Simulation summary

Compound & Symmetry & System & Method & Result & experiment \\
\hline
KTaO$_3$ & R$\bar{3}$, No. 148 & - & DSH & computed bandgap energy 7.93 eV & KTaO3 (Pm-3m): band gap 3.4 eV \\
Sc$_2$InGa$_2$N$_5$ & I4mm, No. 107 & - & MS1 & ΔE$_f$ -0.66 eV per atom & - \\
K2BaSrI6 & R3 & -0.5% biaxial strain in the (0001) plane & LAK & computed bandgap energy 4.57 eV & - \\
BaSiN$_2$ & I$\bar{4}$2d, No. 122 & +1.6% biaxial strain in the (110) plane & DFT-HSE06 & volume 14.5 A^3/atom & unstrained BaSiN2 (Cmce): volume 15.09 Å³/atom (150 K, diffraction) \\